DFT results

Calculations on B_{C} (site 1 of 2) in Si₃CGe₂ in Cm, #8 (substituted fraction x = 1/6) with r2SCAN yield a density of states within about 0.4 eV of the Fermi level of 0.073 states/eV per atom.
Calculations on the (001) surface plane of AgCuF₄ in P2₁/c, #14 (11.4 Å thick film) with LDA yield an ionization energy of 7.45 eV.
Calculations on Ge substituting for P in Li2PNO2 in Cmc21 (1 in 6) with PBE yield a net spin moment of the cell of 1 μB and a largest spin moment on one atom of 0.392 μB.
Calculations on LaCo₂B₂ in I4/mmm, #139 with vdW-DF2 (remark: doubtful: it includes the strain energy of another functional's geometry) yield a formation energy of -0.36 eV/atom.
With LDA, we obtain for the (112̄0) surface plane of SrCdSnH₂ in P3m1, #156 (9.5 Å thick film) an electron affinity of 4.02 eV.
With PBEsol, we obtain for the (110) surface plane of zinc-blende HfC (14.1 Å thick film) a mean distance to the nearest neighbour of 2.127 Å, a distance between the film's outermost nuclei of 12.24 Å and a shortest distance between two atoms of 2.082 Å.
When Cd0.25Zn0.75O (alloy, P63mc) is measured, the band gap is 2.46 eV (film, near-band-edge luminescence). With PBEsol, we obtain for the (112̄0) surface plane of ordered Cd₀.₂₅Zn₀.₇₅O in P3m1, #156 (6.6 Å thick film) a calculated band gap of 1.11 eV.
Calculations on SrSbSe₂F in P4/nmm, #129 with PET-MAD-S 1.6+D3(BJ) (machine-learned potential) yield a volume of 23.9 Å³/atom.
Experimentally, Ir (Fm-3m) has a bulk modulus of 355 GPa. With optB88-vdW, we obtain for fcc Ir in Fm3̄m, #225 a bulk modulus of 331 GPa.
Calculations on the (11-20) surface of GaAlN2 in P3m1 (4.8 Å film) with PBE yield an ionization energy of 5.44 eV.
With PBEsol+D3(BJ), we obtain for a neutral Ga vacancy (site 3 of 3) in InGa3AlAs5 in Cm (30-atom cell) (remark: doubtful: the moment doesn't fit the electron count, so bands are partly filled on this k-mesh) a calculated gap between filled and empty levels of 0.000 eV.
With PBE, we obtain for the (110) surface plane of CsCl-type CoSi (11.8 Å thick film) a surface energy of 0.87 J/m2.